Computed values

- low quartz (SiO2), (0001) slab, 5.5 Å thick layer: DFT (PBE) EA 4.7 eV [experiment: SiO2 (amorphous): electron affinity = 0.9 eV (298 K)]
- Ga3AlO6 [R3, no. 146], Cd(Al), 1 out of 4: DFT (PBEsol) total magnetization of the cell 1 Bohr magnetons, maximum atom-resolved spin moment 0.093 Bohr magnetons
- TiMoTe4 [Pmn2_1, no. 31]: vdW-DF-cx electronic density of states near the Fermi level (within about 0.4 eV) 0.676 states/eV per atom
- CdHgSe2 [P3m1, no. 156], (11-20) slab, 8.7 Å thick layer: PET-OMat-S (machine-learned potential) surface energy per unit area 0.2 J/m^2
- SnSi3CGe3 [Amm2, no. 38]: LAK (remark: doubtful: it includes the strain energy of another functional's geometry) ΔHf 0.3 eV per atom
- In2GaAs3 [I-4m2, no. 119], As(Ga)^{×}, supercell of 30 atoms: DFT (PBEsol) calculated maximum gap around the Fermi energy 0.444 eV, calculated HOMO-LUMO gap 0.444 eV
- ZrN [I4/mmm, no. 139], C(N), 25% C doping, -3% biaxial strain in the (001) plane: DFT-LDA electronic density of states near the Fermi level (within about 0.4 eV) 0.269 states/eV per atom
- SnGe7Se5TeS2 [Pm, no. 6]: DFT-LDA harmonic mean of the directional hole effective masses 0.447 mₑ
- zinc-blende GaP [F-43m], (110) surface, 11.5 Å film: DFT (PBEsol) E_vac − E_VBM 5.3 eV [experiment: ionisation energy = 6.01 eV ((110) face)]
- IrRh5 [C2/m], (100) surface, 6.6 Å film: DFT (PBEsol) (remark: doubtful: it includes the strain energy of another functional's geometry) surface energy per unit area 2.4 J/m^2
- PdZnAl4 [I422, no. 97], (100) slab, 12.4 Å thick layer: DFT-LDA (remark: doubtful) electronic density of states near the Fermi level (within about 0.2 eV) 0.402 states/eV per atom
- ThOS [P4/nmm, no. 129]: PET-MAD-S 1.6 (machine-learned potential) cell volume per atom 18 Å3/atom [experiment: volume = 17.62 Å³/atom (100 K, diffraction)]